L10 PdAu (space group P4/mmm, #123)
functional: rev-vdW-DF2
mean atomic volume: 16.2 Å3/atom

ordered CuS0.5Se0.5 (space group P3m1, #156)
functional: DFT-PBEsol
mean atomic volume: 17.5 Å3/atom

BiSbSTe2 (space group C2/m, #12)
functional: SevenNet-l3i5+D3(BJ) (machine-learned potential)
mean atomic volume: 30.7 Å3/atom

CaAg (space group Cmcm, #63)
functional: PET-MAD-S 1.6 (machine-learned potential)
mean atomic volume: 26.8 Å3/atom
measured: volume 27.22 Å³/atom (diffraction)

β-NaFeO2-type ZnGeN2
functional: DFT-PBEsol
mean atomic volume: 11.6 Å3/atom
measured: volume 11.40 Å³/atom (diffraction)

Ti3SiO8 (space group Immm, #71)
functional: MACE-MPA-0+D3(BJ) (machine-learned potential)
mean atomic volume: 9.8 Å3/atom

ZB GaAs
functional: MS2
mean atomic volume: 23.0 Å3/atom
measured: volume 22.59 Å³/atom (diffraction)

Al3NP2 (space group P3m1, #156)
functional: DFT-PBEsol
mean atomic volume: 16.8 Å3/atom